At the DFT (LDA) level, the (11-20) surface of MoP (P-6m2) (8.0 Å film) shows an average nearest-neighbor distance of 2.385 Å, an extent of the slab's atomic coordinates along the surface normal of 6.585 Å and a shortest nearest-neighbor distance of 2.356 Å. According to DFT (LDA), RuAl (P2_13) has a formation energy per atom of -0.4 eV/atom. As measured, RuAl (Pm-3m) has a formation enthalpy of -124 kJ/mol (give or take 0.017, by direct synthesis calorimetry). According to DFT-PBE, the (100) surface of ScGaO3 (C2/m) (6.3 Å film) has a surface formation energy of 0.5 J m⁻². According to PBE+D3(BJ), a 2D sheet of AuScSSe (P3m1) (1L) has a cleavage energy of 0.4 J m⁻². At the DFT-r2SCAN level, Hf6Zr8ON13 (P-1) shows a density of states within about 0.4 eV of the Fermi energy of 0.306 states/eV per atom. According to DFT-PBEsol, O-site F (next to 2 Al) in Pb2AlNbO6 (P4/mmm) (F doping level: 8.33%) has a unit cell dimension a of 3.972 Å, a cell length c of 7.726 Å, an average distance from the dopant site to its 2 nearest neighbors of 2.095 Å and a ΔV_atom/V_atom of 0.552 %. At the PBE0@PBE level, a 2D sheet of r-BN (1L) shows a calculated band gap of 6.3 eV. Experiment gives BN (R3m) an optical gap of 6.15 eV (film, 1 layer, 4 K, deep-UV reflectance contrast). According to DFT-PBE, Pb2SSe (R-3m) has a calculated band gap of 0.3 eV. When PbS0.5Se0.5 (alloy, Fm-3m) is measured, the band gap is 0.33 eV (300 K).